RbTlI2 (11-20) surface (R3m, #160), 7.4 Å thin film / TASK / electron affinity χ: 0.82 eV
ilmenite-type LiNbO3 (R-3), Se substituting for Nb, 1 in 8 / HSE06 hybrid DFT / substitutional energy: 8.93 eV
Sc5CCl8 (C2/m, #12), N(Cl) defect (site 2 of 4), 1 of 16 replaced / r2SCAN meta-GGA / density of states N(E) averaged over approximately EF ± 0.4 eV: 0.361 states/eV per atom
HfZr3V3N7 (R3m, #160) / GGA-PBEsol / C33: 447.5 GPa / C44: 199.9 GPa / Poisson's ratio (Hill): 0.287
RaAgSF (P4/nmm), (100) surface, 8.6 Å film / r2SCAN meta-GGA / surface energy γ: 0.58 J/m2
CaTl3 (Pm-3m, #221) / GGA-PBEsol / volume: 27.0 A^3/atom [experimental value: volume = 27.54 Å³/atom (diffraction)]
W2Se3Te, atomically thin sheet / HSE06 hybrid DFT / calculated widest gap in the density of states around EF: 0.319 eV / calculated E_gap (HOMO-LUMO): 0.319 eV
BaCF (C2/m, #12) / r2SCAN meta-GGA / calculated direct band gap: 3.750 eV
RbKC2 (010) surface (Pnma, #62), 8.6 Å thin film / HSE06 hybrid DFT / electron affinity χ: 0.71 eV
Nb4AlC3 (P63/mmc, #194) / WC+SOC / density of states N(E) averaged over approximately EF ± 0.4 eV: 0.320 states/eV per atom
rock-salt lithium iodide (110) surface, 6.3 Å thin film / sX-LDA (remark: doubtful: it includes the strain energy of another functional's geometry) / surface energy γ: 0.31 J/m2
Cd4S3Te (Cm, #8) / PET-MAD-S 1.6 (machine-learned potential) / lowest zone-center optical phonon frequency (negative if imaginary): 29.70 cm^-1
Mg2YGa4 (C2/c, #15) / GGA-PBEsol / volume: 19.4 A^3/atom
AuN2Se (P-1, #2) / r²SCAN+rVV10 (remark: doubtful: it includes the strain energy of another functional's geometry) / E_f: -0.03 eV/atom
NaCrSe2 (P-3m1, #164), neutral Vac(Se) defect, supercell size: 36 atoms / HSE06+SOC (remark: doubtful) / calculated widest gap in the density of states around EF: 0.512 eV / calculated E_gap (HOMO-LUMO): 0.512 eV
Ti3Cu2Al4 (010) surface (C2/m, #12), 4.2 Å thin film / AM05 / calculated band gap: 0.00 eV
Pb7S2Te5 (P-1, #2), Ga(Pb) defect (next to 3 S and 3 Te), 1 of 14 replaced / r²SCAN+rVV10+SOC (remark: doubtful: the cells may differ in a second way, such as a distortion that only some of them made, so their differences needn't come from the stated change) / substitutional energy: 0.56 eV
MnCr2WO8 (Cmmm), (010) surface, 9.6 Å film / r2SCAN meta-GGA (remark: not the ground state) / average nearest-neighbor distance: 1.884 Å / slab thickness between the outermost nuclei: 8.911 Å / minimum nearest-neighbour distance: 1.798 Å
BaMnCoP2 (I-4m2, #119) / GGA-PBEsol / bulk modulus B: 97 GPa
CoPdPt2Se6 (R-3, #148) / PET-OMat-S (machine-learned potential) / volume: 20.9 A^3/atom
Cd2HgTe3 (Cc, #9), Pb(Hg) defect, 1 of 6 replaced / SevenNet-l3i5+D3(BJ) (machine-learned potential) / substitutional energy: 0.11 eV
BaAgIn6 (P4/mmm) / r2SCAN meta-GGA / density of states N(E) averaged over approximately EF ± 0.4 eV: 0.316 states/eV per atom
LiBaAlF6 (P312), (11-20) surface, 10.3 Å film / vdW-DF-C09 / electron affinity χ: 1.59 eV
SrAu2Al (Cmcm) / r2SCAN meta-GGA / cell length a: 4.477 Å / unit-cell parameter b: 7.780 Å / length of lattice vector c: 10.86 Å / volumetric mass density: 8.930 g/cc / average nearest-neighbor distance: 2.820 Å / average distance from Sr to its 8 nearest neighbors: 3.336 Å